- AgCsH2 (I-42d, #122): HSE06 magnetic moment 0.0 μB/atom
- Li2AuCl3 (R-3m): r2SCAN+D4 formation energy -1.5 eV/atom
- V2GaO4 (I41md, #109): r2SCAN+U volume 10 Å³/atom
- Tl2TeBr6 (Fm-3m): GGA-PBE calculated band gap 2.0 eV [observed: Tl2TeBr6 (P4/mnc): optical gap 2.06 eV (optical)]